Computed values

optPBE-vdW predicts that CaNbSbO6 (space group Cm) has a formation enthalpy of -2.5 eV per atom.

DD-RSH-CAM predicts that tetragonal ordered Cs1.5Rb0.5N3Br (space group #75) has a calculated minimum vertical band gap of 7.152 eV.

r2SCAN gives tetragonal AsVZr (space group #139) a volume of 17 Å^3/atom.

BEEF-vdW predicts that cubic AgCuSb (space group #216) has a bulk elastic modulus of 69 GPa.

r2SCAN predicts that rhombohedral F2OSc2Se (space group #166) has a static dielectric constant of 23.

SevenNet-0 (machine-learned potential) predicts that CuGeF6 (space group P-1) has a lowest optical phonon frequency at Γ (imaginary shown as negative) of 79.63 cm-1.

HSE06 gives Gd3ScO (space group Pm-3m) (at 4.5 GPa) (remark: not the ground state) a lowest optical phonon frequency at Γ (imaginary shown as negative) of 96.52 cm-1.

AM05 gives triclinic ordered KSbS0.5TeSe0.5 (space group #1) a direction-averaged hole mass m_h (harmonic mean) of 0.651 m₀.

PBEsol gives tetragonal Mo2Nb3Pd (space group #123) a formation enthalpy of -0.1 eV per atom.

LDA gives rhombohedral BaLa2Mn (space group #160) (remark: doubtful: it relaxed to a cell whose proportions differ from the given one's by over 8%) an electronic density of states near the Fermi level (within about 0.2 eV) of 1.312 states/eV per atom, a mean Fermi velocity ⟨v_F⟩ of 2.016 10⁵ m/s and a highest spin moment of any atom of 0.000 Bohr magnetons.

vdW-DF3-opt1 predicts that LaIrH6 (space group R-3m) has a lowest optical phonon frequency at Γ (imaginary shown as negative) of 73.49 cm-1.

LDA predicts that monoclinic AsAuTe (space group #8) has a volume of 23 Å^3/atom.

SevenNet-0 (machine-learned potential) gives monoclinic ordered In1.5Al0.5SbTe3 (space group #12) a VRH shear modulus G of 14.35 GPa, a polycrystalline Young's modulus (Hill) of 37.14 GPa, an ω_max(Γ) of the simulation cell of 189.8 cm-1, a ΔH_mix relative to InSbTe2 (R-3m) and InAlTe2 (R-3m) of 2.857 meV atom⁻¹, a Poisson's ratio (Hill) of 0.294 and an aggregate compressional wave velocity V_P of 2.889 km/s.

PET-MAD-S 1.6 (machine-learned potential) predicts that AgGaSn2 (space group P4/mmm) has a volume of 22 Å^3/atom.

HSE06 gives Cu2GeS2Se (space group Imm2) (-0.5% biaxial strain in the (001) plane) an E(ε) − E(0) of 0.287 meV atom⁻¹ and a mean in-plane stress σ_∥ (positive = tensile) of -0.468 GPa.

rVV10 predicts that monoclinic Ba2I6Sn (space group #12) (at the lattice parameters of Sr2SnI6) (remark: without LO-TO splitting) has a highest-frequency Γ mode without LO–TO splitting of 124 cm-1.

HSE06 predicts that tetragonal Al5IrPt4 (space group #83) (remark: doubtful: it includes the strain energy of another functional's geometry) has a formation enthalpy of -1.1 eV per atom.

PBEsol gives orthorhombic NbPd2 (space group #71) (under 4 GPa pressure) a lowest optical phonon frequency at Γ (imaginary shown as negative) of 141.7 cm-1.

PBEsol gives rhombohedral Al2O6ScY (space group #148) (remark: without LO-TO splitting) a highest-frequency Γ mode without LO–TO splitting of 680 cm-1.

GFN1-xTB (tight binding) predicts that orthorhombic RhRu7 (space group #42) has a volume of 14 Å^3/atom.

HSE06 predicts that orthorhombic HfPt3Zn3Zr2 (space group #38) has an electronic density of states near the Fermi level (within about 0.4 eV) of 0.503 states/eV per atom, an ω_max(Γ) of the simulation cell of 212.9 cm-1 and a ΔH_mix relative to ZrPtZn (P-62m) and HfPtZn (P-62m) of -0.210 meV atom⁻¹.

HSE03 gives Heusler ScPd2Sn (space group Fm-3m) (+3% uniaxial strain along [001], other dimensions held) a calculated bandgap of 0.0 eV. As measured, unstrained ScPd2Sn (Fm-3m) has a band gap of 0 eV (a metal, no gap).

PBEsol predicts that hexagonal B2Ir3Sc (space group #191) has a c-axis resistivity–mean free path product of 14.76 10⁻¹⁶ Ω m².

r2SCAN+D3(BJ) gives hexagonal S2Zr (space group #186) (+1.2% [0001] uniaxial strain) an E(ε) − E(0) of 0.252 meV atom⁻¹ and a uniaxial stress (tension positive) of 0.379 GPa.